Simulation summary

* cubic Rh (rhodium metal) (Fm-3m, cubic), at 2.5 GPa: MEAM (force field) V/N 14 Å³ per atom [observed: Rh (Fm-3m) at ambient pressure: volume = 13.75 Å³/atom (diffraction)]
* orthorhombic ordered Ga₀.₂₅Sc₀.₇₅N (Pmmm, orthorhombic): LDA V/N 10 Å³ per atom